Simulation summary

| Crystal | Space group | Case | Theory | Remark | Result | experiment |
|---|---|---|---|---|---|---|
| tetragonal Ti2BiKSe6 | P4/mmm | - | MACE-MPA-0 (machine-learned potential) | without LO-TO splitting | top optical phonon 231 cm-1 | - |
| MnMoO4 | Cmmm | +1% biaxial strain in the (010) plane | DFT-LDA | - | longest distance from Mo to its first shell of neighbours 1.980 Å; strain normal to the (010) plane -0.399 % | - |
| rhombohedral TiFe2SrO6 | R32 | - | DFT (PBEsol) | not the ground state | density 5.484 g/cm³; mean distance to the nearest neighbour 1.914 Å; lattice constant a 5.256 Å; lattice constant c 13.03 Å; mean distance from the Fe site to its 6 nearest neighbours 1.949 Å | - |
| β-caesium chloride | - | (001) biaxial strain, ε = -2% | PBEsol+SOC | - | calculated smallest direct gap 4.968 eV | unstrained CsCl (CsCl type, Pm-3m): band gap = 8.3 eV (mostly low-temperature values) |
| monoclinic ordered Hf0.5Zr0.5N | C2 | - | SevenNet-0 (machine-learned potential) | - | bulk modulus 269 GPa | - |
| monoclinic ordered Sn0.5Si0.5O2 | P21 | - | AM05 | doubtful: it includes the strain energy of another functional's geometry | energy of formation -1.93 eV/atom | - |
| rhombohedral ordered Ge0.625Si0.375 | R3m | +0.75% strain applied along the [0001] axis | LAK | - | hole mass (harmonic mean over directions) 0.138 m_e | - |
| tetragonal ZrHf2CN2 | I4/mmm | - | DFT (PBEsol) | - | resistivity times mean free path, ρλ (along c) 18.67 10⁻¹⁶ Ω m² | - |
| monoclinic LuGa3O6 | Cm | - | DFT (PBEsol) | - | density 6.861 g/cm³; mean distance to the nearest neighbour 1.889 Å; lattice constant a 12.62 Å; lattice constant b 3.170 Å; lattice constant c 5.958 Å; β of the conventional cell 102.9 ° | - |
| WP | P-6m2 | - | revPBE | - | density of states within about 0.2 eV of the Fermi level 0.380 states/eV per atom; mean Fermi velocity 6.837 10⁵ m/s | - |
| delafossite CuScO2 | R-3m | +2.25% shear deformation between [11-20] and [1-100] | PBE+U | - | calculated band gap 2.55 eV | unstrained CuScO2 (3-layer polytype, R-3m): optical gap = 3.88 eV (powder, UV-vis absorption spectra) |
| aluminium nitride | - | +1.2% shear deformation between [0001] and [1-100] | r²SCAN+D3(BJ)-ATM | - | energy relative to the unstrained cell 0.575 meV/atom; shear stress 1.484 GPa | - |
| hexagonal Fe2Se3O9 | P63/m | -1.5% strain applied along the [0001] axis | DFT (PBEsol) | not the ground state | mean electron mass 1.72 m_e | - |
| rhombohedral Al2CS | R3m | - | SevenNet-l3i5+D3(BJ) (machine-learned potential) | without LO-TO splitting | top optical phonon 731 cm-1 | - |
| tetragonal CuGe2 | I4/mcm | I4/mcm symmetry prior to optimization | PET-OMat-S (machine-learned potential) | - | energy relative to the Fmmm structure 0.150 meV/atom | - |
| trigonal ordered Mg0.5Zn0.5Se | P3m1 | - | DFT (PBEsol) | - | volume 24.3 Å³/atom | - |
| cubic VSr3O4 | Pm-3m | - | DFT (PBEsol) | doubtful | largest spin moment on one atom 2.376 μB | - |
| tetragonal HgPdRbCsI6 | P42/mmc | - | DFT (PBE) | - | energy relative to the I-4m2 order -0.109 meV/atom | - |
| GaBAs2 | P-6m2 | - | r²SCAN+rVV10 | - | calculated smallest direct gap 0.808 eV | - |
| AgHgO | P4/mmm | - | r2SCAN meta-GGA | - | density of states within about 0.2 eV of the Fermi level 0.386 states/eV per atom; mean Fermi velocity 5.485 10⁵ m/s | - |
| monoclinic ordered Mg0.5Zn0.5O | Cm | +4.5% strain along the [001] axis, no transverse cell relaxation | DFT (PBE) | - | hole mass (harmonic mean over directions) 0.877 m_e; energy relative to the unstrained cell 13.32 meV/atom; uniaxial stress, positive in tension 7.625 GPa | - |
| cubic perovskite lead metastannate | - | P = 2 GPa | GW (G₀W₀@PBE) | - | calculated smallest direct gap 4.090 eV | PbSnO3 (Fd-3m) at ambient pressure: band gap = 2.8 eV (powder, UV-vis diffuse reflectance) |
| fluorite cadmium difluoride | Fm-3m | - | PBE0@PBE | - | calculated band gap 5.72 eV | band gap = 8.0 eV (approximate) |
| rhombohedral Mn3CaO7 | R-3 | - | PBE+U | - | volume 12.8 Å³/atom | - |
| NbAs | I41md | -2% biaxial strain in the (001) plane | PET-OMAD-S (machine-learned potential) | - | lowest optical phonon at the zone centre (negative if imaginary) 140.2 cm⁻¹ | - |
| rhombohedral ordered InSe0.5S0.5 | R3m | - | DFT-LDA | - | bulk modulus 32 GPa | - |
| trigonal InCuNi | P3m1 | - | DFT-LDA | doubtful: it includes the strain energy of another functional's geometry | energy of formation 0.06 eV/atom | - |
| ScGaAl2P4 | P4/mmm | - | optB88-vdW | - | density of states within about 0.2 eV of the Fermi level 0.290 states/eV per atom | - |
| BiGa3N4 | Pm | - | PET-MAD-S 1.6 (machine-learned potential) | - | energy of formation -0.12 eV/atom | - |
| monoclinic AlCd2Pd | Pm | - | r2SCAN meta-GGA | - | density of states within about 0.2 eV of the Fermi level 0.338 states/eV per atom | - |
| cubic IrMgSr2O6 | Fm-3m | - | DFT (PBE) | not the ground state | lattice constant a 7.952 Å; density 6.444 g/cm³; mean distance to the nearest neighbour 2.121 Å | - |
| cubic HgRu3C | Pm-3m | - | DFT (PBE) | doubtful | density of states within about 0.2 eV of the Fermi level 1.300 states/eV per atom | - |